First-principles data

When Na3GaVO4 in P3m1, No. 156 is calculated with r²SCAN, the largest atomic moment is 1.53 μB, the magnetisation is 0.00 T, the size of the spin polarisation at Fermi level is 0.00 % and the lead of parallel spins over the best other order is -46 meV per magnetic atom.

We ran r²SCAN on Ni7Fe2S8 in R-3m, No. 166 and found that its largest atomic moment is 2.79 μB, its magnetisation is 0.00 T and its size of the spin polarisation at Fermi level is 83 %.

We ran r²SCAN on Ni20Cd9 in P321, No. 150 (remark: the magnetic order is undecided) and found that its largest atomic moment is 0.83 μB, its magnetisation is 0.41 T, its size of the spin polarisation at Fermi level is 64 % and its lead of parallel spins over the best other order is 0.0 meV per magnetic atom.

When NiGeO3 in R-3, No. 148 is calculated with r²SCAN+U+rVV10, the largest atomic moment is 1.69 μB, the magnetisation is 0.00 T and the lead of parallel spins over the best other order is -3 meV per magnetic atom.

When Na6Fe3(PO4)4 in P-1, No. 2 is calculated with r²SCAN+U (remark: the magnetic order is undecided), the largest atomic moment is 3.50 μB, the magnetisation is 0.14 T and the lead of parallel spins over the best other order is -2.7 meV per magnetic atom.

We ran r²SCAN+rVV10 on KMoO3 in Pm-3m (remark: the magnetic order is undecided) and found that its largest atomic moment is 0.07 μB, its magnetisation is 0.03 T, its size of the spin polarisation at Fermi level is 3 % and its lead of parallel spins over the best other order is 0.0 meV per magnetic atom.

When PdAs2O6 (palladium metaarsenate) in P-31m, No. 162 is calculated with r²SCAN, the largest atomic moment is 1.36 μB, the magnetisation is 0.00 T and the lead of parallel spins over the best other order is -48.8 meV per magnetic atom. In experiments on PdAs2O6 (P-31m), the ordered moment is 1.92 μB (for Pd, at 5 K, by neutron diffraction, on a powder).

When Co5Pt2 in C2/m is calculated with r²SCAN, the largest atomic moment is 2.07 μB, the magnetisation is 1.40 T, the size of the spin polarisation at Fermi level is 66 % and the lead of parallel spins over the best other order is 88 meV per magnetic atom.

We ran r²SCAN on spinel MnRh2O4 and found that its largest atomic moment is 3.94 μB, its magnetisation is 0.00 T and its lead of parallel spins over the best other order is -16 meV per magnetic atom.

We ran r²SCAN on Li5Ni4GaTi2O12 in C2, No. 5 and found that its largest atomic moment is 1.62 μB, its magnetisation is 0.22 T and its lead of parallel spins over the best other order is -3 meV per magnetic atom.

We ran r²SCAN on TlPb6BiNiSi6O21 in R3c, No. 161 (remark: the magnetic order is undecided) and found that its largest atomic moment is 1.68 μB, its magnetisation is 0.04 T and its lead of parallel spins over the best other order is 0.0 meV per magnetic atom.

We ran r²SCAN on Ba3ScRuO6 in R-3c, No. 167 (remark: the magnetic order is undecided) and found that its largest atomic moment is 0.63 μB, its magnetisation is 0.07 T and its lead of parallel spins over the best other order is 1 meV per magnetic atom.